DFT results

LiCaAlF6 (lithium calcium aluminum fluoride) in P312, trigonal, (11-20) facet, 10.0 Å film by PBE0@PBE → theoretical minimum direct band gap 9.249 eV; vs lab value: bulk LiCaAlF6 (P-31c): optical gap 11.07 eV (VUV absorption edge at 112 nm)
4H-S2Sn by HSE06@PBE → theoretical minimum direct band gap 2.198 eV; vs lab value: S2Sn (CdI2 type (C6), P-3m1): smallest direct gap 2.88 eV (direct transition, optical absorption)
AlB2P2Sb in P3m1 by PBE → theoretical minimum direct band gap 0.472 eV
HfPtSSe3 in Pm, sheet, 2 layers by HSE06 → theoretical minimum direct band gap 1.294 eV
InAs (indium arsenide), (110) surface slab, about 13 Å thick by HSE06@PBE → theoretical minimum direct band gap 0.901 eV
Pb4S2SeTe in R3m, rhombohedral, (11-20) facet, 6.6 Å film by r2SCAN0 → theoretical minimum direct band gap 2.079 eV
CaMgSi (calcium magnesium silicide) in Pnma, orthorhombic, (001) facet, 16.5 Å film by PBEsol (remark: doubtful: the gap is so narrow that the bands may be crossed or inverted) → theoretical minimum direct band gap 0.216 eV; vs lab value: bulk CaMgSi (Pnma): band gap 0.26 eV (photoemission)
WMoO6 (tungsten molybdenum oxide) in Pmn21, orthorhombic, 2D sheet, 2 layers by r²SCAN → theoretical minimum direct band gap 2.429 eV
Hf2N2O in I4/mmm, tetragonal, (101) facet, 7.4 Å film by HSE06@PBE → theoretical minimum direct band gap 4.240 eV
AsGa3P2 in P3m1, trigonal, (11-20) facet, 3.9 Å film by HSE06@PBE → theoretical minimum direct band gap 2.660 eV
NaHFCl in R3m, (11-20) surface, 10.2 Å film by PBE0@PBE → theoretical minimum direct band gap 6.918 eV
ZrS2 (zirconium sulfide) in P21/c, monoclinic, (001) facet, 6.2 Å film by HSE06@PBE → theoretical minimum direct band gap 2.209 eV